When manganese aluminum germanide (space group I4/mmm) is calculated with r2SCAN meta-GGA, the average volume per atom is 15.7 Å³ per atom. Measurements on MnAlGe (P4/nmm) find a volume of 15.15 Å³/atom (diffraction).
We ran r2SCAN+rVV10 on Rb2Ni3Se4 (space group Fmmm) and found that its average volume per atom is 24.0 Å³ per atom.
We ran r2SCAN+U on CsFeMo2O8 (space group P-3m1) and found that its average volume per atom is 18.6 Å³ per atom.
When LaSeS (space group P2_1/c) is calculated with r2SCAN meta-GGA, the average volume per atom is 24.6 Å³ per atom.